DFT results

| formula | space group | case | functional | remark | V/N [Å³ per atom] | observed |
|---|---|---|---|---|---|---|
| Y2TaNbO8 | C2 | +1.2% biaxial strain in the (010) plane | SevenNet-l3i5 (machine-learned potential) | - | 12.9 | - |
| NiPtCo2Ge8 | C2/m | -0.8% (001) biaxial strain | PET-OMat-S (machine-learned potential) | - | 16.0 | - |
| Pt3Ge3BC | Amm2 | - | GGA-PBE | - | 18.7 | - |
| Pb2RbPBr2 | P-6m2 | +1% (0001) biaxial strain | GGA-PBE | - | 34.0 | - |
| AlZnScO4 | R3m | +1.5% (0001) biaxial strain | rigid-ion Morse (force field) | - | 10.8 | - |
| AlIn3N2As2 | C2 | - | r²SCAN | - | 19.5 | - |
| SrAg4CdO4 | C2 | - | GGA-PBEsol | doubtful: it relaxed to a cell whose proportions differ from the given one's by over 8% | 15.9 | - |
| Nb8Ni2SnSi | P422 | - | PET-MAD-S 1.6 (machine-learned potential) | - | 16.9 | - |
| HfPtSi | Pnma | - | PET-MAD-S 1.6 (machine-learned potential) | - | 16.0 | volume = 15.91 Å³/atom (diffraction) |
| alpha-quartz-type CO2 | - | 5 GPa | GGA-PBEsol | - | 7.0 | CO2 (Pa-3) at ambient pressure: volume = 14.82 Å³/atom (150 K, diffraction) |
| SnGeSi2O8 | Immm | -2% axial strain in the [100] direction | CHGNet 0.3.0 (machine-learned potential) | - | 9.4 | - |
| TiZr2HfSi4 | Pmm2 | 9 GPa | r²SCAN | doubtful: the cell's symmetry or starting geometry may have kept it from a lower structure | 15.9 | - |